HSE predicts that LaTi2AlC (space group P4/mmm) has a cell volume per atom of 18.7 Å3/atom. HSE gives tetragonal Na2BF5 (space group I4_1/amd) a theoretical energy gap of 8.66 eV. r²SCAN0 predicts that triclinic RbHgBiBr3Cl3 (space group P1) has a theoretical energy gap of 4.68 eV. HSE gives monoclinic LuAlTa2O8 (space group P2/m) an average distance from the Lu site to its 6 nearest neighbors of 2.194 angstrom. GGA-PBEsol predicts that orthorhombic BaSi2 (ε_[001] = +1%, uniaxial) has a theoretical direct band gap of 0.759 eV. Experimentally, BaSi2 (Pnma) has a smallest direct gap of 1.39 eV (film, 500 nm, 295 K, direct absorption edge from photocurrent spectrum). MACE-MPA-0 (machine-learned potential) predicts that tetragonal Sc2Se (space group P4/nmm) has a cell volume per atom of 22.0 Å3/atom. r²SCAN gives tetragonal HfAg2Au (space group I4/mmm) a cell volume per atom of 17.9 Å3/atom. GGA-PBEsol predicts that orthorhombic PdCuS2 (space group Pmna) has a cell volume per atom of 17.9 Å3/atom. r²SCAN+SOC gives rhombohedral Zr2CSn (space group R-3m) a near-Fermi-level density of states (DOS, window half-width ≈ 0.2 eV) of 0.478 states/eV per atom and an average band velocity magnitude at E_F of 5.255 10⁵ m/s. r²SCAN gives tetragonal Cd4SrO5 (space group I4/m) a theoretical energy gap of 0.85 eV. PBE0 predicts that In4GaAs4Sb (space group I-4m2) (-0.75% biaxial strain in the (001) plane) has a theoretical energy gap of 0.77 eV. HSE gives LiO (space group P-62m) (+2% uniaxial strain along [1-100]) a theoretical direct band gap of 5.092 eV. Measurements on unstrained LiO (P63/mmc) find an optical gap of 3.0 eV (powder, 295 K, UV/Vis diffuse reflectance). GGA-PBEsol gives orthorhombic MgHfZnGa (space group Pmmm) ((010) in-plane biaxial strain of +0.75%) a lowest zone-centre optic mode frequency (negative when imaginary) of 118.6 cm⁻¹. GGA-PBEsol gives B4N3As (space group P3m1) (+2.4% biaxial strain in the (0001) plane, other dimensions held) a basal-plane ρ_e-ph at 300 K of 53.63 μΩ-cm, a ρ_ph(300 K) along c of 186.6 μΩ-cm, an electron-phonon coupling constant λ of 0.797 and a mean free path l_e of conduction electrons at 300 K of 3.454 nm. MACE-MPA-0 (machine-learned potential) predicts that GdSnN (space group P4/nmm) has a lowest zone-centre optic mode frequency (negative when imaginary) of 10.69 cm⁻¹. HSE predicts that orthorhombic SnSiO4 (space group Cmmm) ((001) in-plane biaxial strain of -1.5%) has a theoretical direct band gap of 4.388 eV. HISS gives cubic Nd3PbN (space group Pm-3m) (remark: doubtful: the cells may be in different spin or electronic states, so their differences needn't come from the stated change) a net spin moment of 2.21 Bohr magnetons per atom. HSE gives orthorhombic NbP (space group Pnma) (keeping the WP lattice) (remark: without LO-TO splitting) a maximum zone-center phonon frequency (no LO-TO splitting) of 465 cm⁻¹. In experiments on unstrained NbP (I41md), the highest zone-centre phonon is 391 cm⁻¹ (single crystal, Raman at room temperature). DFT-LDA gives hexagonal RbCsSc2Se4 (space group P-6m2) a bulk modulus of 48 GPa. HSE06+D3 gives rhombohedral BaZnAsI (space group R-3m) a lowest zone-centre optic mode frequency (negative when imaginary) of 26.22 cm⁻¹. MGGAC gives tetragonal AgZn2AlS4 (space group I-42m) a CBM effective mass of 0.25 m_e. r²SCAN+D4 predicts that Ga3Al2AsBi4 (space group Imm2) (on the lattice of Ga3Al2AsSb4) has a theoretical energy gap of 0.00 eV. r²SCAN+D3(BJ) predicts that ZrSe3 (space group P21/m) (+3% biaxial strain in the (001) plane, other dimensions held) has a strain energy per atom of 16.68 meV/atom and a ⟨σ_∥⟩ (tension positive) of 3.474 GPa. GGA-PBEsol gives tetragonal Be2Cd2STe3 (space group P-4m2) a CBM effective mass of 0.13 m_e. HISS predicts that rhombohedral Al5P3BiSb (space group R3m) has a cell volume per atom of 23.9 Å3/atom. RPA@r²SCAN predicts that cubic WN (space group Fm-3m) (remark: doubtful: it includes the strain energy of another functional's geometry) has a total energy with respect to the WC structure type of 371.5 meV/atom. r²SCAN+rVV10 gives tetragonal IrCuGa4 (space group P4/mmm) a near-Fermi-level density of states (DOS, window half-width ≈ 0.2 eV) of 0.438 states/eV per atom. r²SCAN predicts that GeCu2O4 (space group Fddd) (+1% biaxial strain in the (110) plane) has a cell volume per atom of 11.0 Å3/atom. r²SCAN predicts that tetragonal CoMn2Ni (space group P4/mmm) (keeping the CoPt2Ni lattice) has a net spin moment of 2.58 Bohr magnetons per atom. r²SCAN gives LaLuV2O8 (space group I-4m2) (+1% biaxial strain in the (001) plane) a lowest zone-centre optic mode frequency (negative when imaginary) of 91.73 cm⁻¹, a mean clamped-ion dielectric constant of 3.993, a n_∞ (orientational average) of 1.998 and a linear birefringence (e-ray index minus o-ray index) of 0.197. SCAN predicts that monoclinic SrCaMg4P2As2 (space group Cm) (remark: doubtful: it includes the strain energy of another functional's geometry) has a formation energy from the elements of -1.12 eV/atom. r²SCAN+SOC predicts that Ca2Co3Au (space group R-3m) has a near-Fermi-level density of states (DOS, window half-width ≈ 0.2 eV) of 0.595 states/eV per atom, a maximum local spin moment of 1.651 μB and a maximum absolute site-resolved orbital moment m_orb of 0.064 μB.